Simulation summary

| crystal | symmetry | case | theory | remark | atomic volume [A^3/atom] | observed |
|---|---|---|---|---|---|---|
| BSi<sub>2</sub>P | I-42d | +1.2% uniaxial strain along [100] | DFT (LDA) | - | 15.0 | - |
| Pt<sub>3</sub>CuAl<sub>2</sub> | P3m1 | - | EAM (force field) | doubtful: it relaxed to a cell whose proportions differ from the given one's by over 8% | 14.6 | - |
| Mo<sub>2</sub>Ge | P4/nmm | - | DFT-PBEsol | - | 15.4 | - |
| TiPt6Pd | P4/mmm | at 5 GPa | EAM (force field) | - | 14.9 | - |
| ScS | P6<sub>3</sub>/mmc | - | vdW-DF-C09 | - | 17.5 | ScS (Fm-3m): volume = 17.23 Å³/atom (diffraction) |
| Pb<sub>2</sub>Sn<sub>2</sub>Se<sub>3</sub>Te | Cm | - | vdW-DF2 | - | 34.5 | - |
| TaPt<sub>3</sub> | Fmmm | - | DFT-r2SCAN | - | 15.6 | TaPt3 (Pmmn): volume = 15.39 Å³/atom (diffraction) |
| ordered Mg<sub>0.5</sub>Zn<sub>0.5</sub>Au | P4/mmm | - | DFT-r2SCAN | - | 16.5 | - |